Simulation summary

We ran HISS on Pb2ScNbO6 (Fm-3m, no. 225) (lattice fixed to that of Pb2AlNbO6) and found that its theoretical smallest direct gap is 4.156 eV. Experimentally, unstrained Pb2ScNbO6 (alloy, Pm-3m) has a band gap of 3.2 eV (optical absorption edge).